Calculated properties

HISS predicts that monoclinic WMoOF₈ (space group Cm) (remark: doubtful: the cells may be in different spin or electronic states, so their differences needn't come from the stated change) has a calculated band gap E_g of 2.80 eV.

HSE06 gives tetragonal ZnZr₂ (space group I4/mmm) a calculated band gap E_g of 0.00 eV.

HSE06 gives triclinic Al₂MgSeS₂Te (space group P1) a calculated band gap E_g of 3.19 eV.

RS-DDH gives rhombohedral GaAsO₃ (space group R3m) a calculated band gap E_g of 5.26 eV.

GW (G0W0 from HSE06) gives tetragonal In₂CuPSe₂ (space group I-4m2) (under 8 GPa pressure) a calculated band gap E_g of 0.89 eV.

LDA predicts that tetragonal Hf₃CN₂ (space group I4/mmm) has a calculated band gap E_g of 0.00 eV.

HSEsol gives trigonal TiZrHfN₃ (space group P-3m1) a calculated band gap E_g of 0.00 eV.

evGW0@PBEsol gives tetragonal CdAs₂ (cadmium diarsenide) (space group I4₁22) a calculated band gap E_g of 0.66 eV. In the lab, it shows a band gap of 1.0 eV (approximate value, crystalline).

HSE06 predicts that orthorhombic PtPd₂Cs₂Se₄ (space group Fmmm) has a calculated band gap E_g of 1.85 eV.

TASK predicts that rhombohedral ordered ZnAl₀.₅Ga₁.₅O₄ (space group R-3m) has a calculated band gap E_g of 4.68 eV.

HSE06 gives Hf2SnTe3H6 (space group Cm) a calculated band gap E_g of 0.00 eV.

GGA-PBEsol predicts that Ag2CuSbTe4 (space group I-42m) (-1% uniaxial strain along [100]) has a calculated band gap E_g of 0.00 eV.

HSE06 gives tetragonal GaPdZr₂ (space group P4/mmm) a calculated band gap E_g of 0.00 eV.

HSE06 gives monoclinic AgSrI₂Br (space group C2) a calculated band gap E_g of 3.60 eV.

optB88-vdW gives Au4ZnGe2 (space group P4/mmm) (on the lattice of Rh4ZnGe2) a calculated band gap E_g of 0.00 eV.

AM05 gives rhombohedral Te (tellurium) (space group R-3) a calculated band gap E_g of 0.61 eV. Measurements on Te (hexagonal, P3121) find a band gap of 0.33 eV.

HISS predicts that monoclinic AlNbO4 (space group C2/m) has a calculated band gap E_g of 5.91 eV.

HSE06 gives rhombohedral MoY₆O₁₂ (space group R-3) a calculated band gap E_g of 3.65 eV.

PBEsol+DMFT gives Ta2TiVN4 (space group P4mm) a calculated band gap E_g of 0.00 eV.

N12-SX gives cubic WSc₃O (space group Pm-3m) (lattice fixed to that of Sc₃NbO) a calculated band gap E_g of 0.00 eV.

TASK gives LiHg2AlSe4 (space group I-4) (+3% biaxial strain in the (110) plane, other dimensions held) a calculated band gap E_g of 1.84 eV.

DD-RSH-CAM predicts that anticotunnite dilithium oxide has a calculated band gap E_g of 9.71 eV. When Li2O (Fm-3m) is measured, the band gap is 8.0 eV.

MS1 predicts that rhombohedral ordered Ga₀.₆Al₀.₄As₀.₂Sb₀.₈ (space group R3m) (-2.4% strain applied along the [0001] axis) has a calculated band gap E_g of 0.00 eV.

r²SCAN predicts that monoclinic Mg₂Se₃O (space group P2₁) (lattice fixed to that of Mg₂S₃O) has a calculated band gap E_g of 1.18 eV.